First-principles data

Ba3 Cd4 Ge2 (C2/m); DFT (r2SCAN); calculated VBM–CBM gap: 0.00 eV
Sn2SeTe (Cm), -0.5% uniaxial strain along [100]; rev-vdW-DF2; directionally averaged hole effective mass (harmonic mean): 0.124 mₑ; strain energy: 0.138 meV/atom; uniaxial normal stress (compression negative): -0.269 GPa
chalcopyrite silver gallium sulfide, biaxially strained by +0.8% in the (110) plane; DFT-PBEsol; V/N: 21.1 Å3/atom [experiment: unstrained AgGaS2 (I-42d): volume = 21.15 Å³/atom (diffraction)]
Ag1 Zn5 (Cmmm), -2.25% [010] uniaxial strain; rev-vdW-DF2; electronic DOS in a window of about ±0.2 eV centered on the Fermi energy: 0.314 states/eV per atom